First-principles data

With HSE06@PBE, we obtain for cubic KCsSiF₆ (space group F4̄3m) ([110] axis strained uniaxially by +1.5%) a calculated smallest direct gap of 9.401 eV.
Calculations on TaNbO5 (space group Pmm2) with DFT (LDA) yield a calculated smallest direct gap of 2.440 eV.
Calculations on hexagonal silicon dioxide (space group P6₃22) (under biaxial strain of -0.75% in the (112̄0) plane) with DFT-r2SCAN (remark: doubtful) yield a hole mass (harmonic mean over directions) of 1.698 m_e.
In experiments on SrTiO3 (Pm-3m), the volume is 11.91 Å³/atom (diffraction). Calculations on SrTiO3 (space group Amm2) with DFT-PBE yield a volume of 12.3 Å³ per atom.
With DFT-PBEsol, we obtain for hexagonal zirconium ruthenium silicide (ZrRuSi) (space group P6̄2m) (under an applied pressure of 3 GPa) a density of states within about 0.2 eV of the Fermi level of 0.437 states/eV per atom.
Calculations on LaGdRu6Sn4 (space group P6/mmm) with DFT-PBEsol yield a volume of 19.4 Å³ per atom.
Calculations on monoclinic ordered Sn₀.₅Si₀.₅O₂ (space group P2₁) ([100] axis strained uniaxially by +2.4%) with rigid-ion Morse (force field) (remark: doubtful: it relaxed to a cell whose proportions differ from the given one's by over 8%) yield a volume of 14.9 Å³ per atom.
With DFT-PBE, we obtain for hexagonal zirconium iron silicide (Zr₂Fe₃Si) (space group P6₃/mmc) a largest spin moment on one atom of 1.650 μB.
With DFT-PBE, we obtain for monoclinic intermetallic Mn₃Co₂Pt₅ (space group P2/m) a volume of 14.3 Å³ per atom.
In experiments on unstrained WSi2 (I4/mmm), the volume is 13.48 Å³/atom (diffraction). With DFT-PBE, we obtain for tetragonal tungsten disilicide (space group I4/mmm) ([100] axis strained uniaxially by -2.25%) a volume of 13.5 Å³ per atom.
Experimentally, CuGaS2 (chalcopyrite, I-42d) has a highest zone-centre phonon of 372 cm⁻¹ (Raman spectroscopy). Calculations on CuGaS2 (space group P4/mmm) with DFT (LDA) (remark: without LO-TO splitting) yield a highest zone-center phonon of 339 cm⁻¹.
When YAl2Ge2 (P-3m1) is measured, the volume is 20.52 Å³/atom (diffraction). Calculations on trigonal yttrium aluminum germanide (YAl₂Ge₂) (space group P3̄m1) with PET-OMat-S (machine-learned potential) yield a volume of 21.1 Å³ per atom.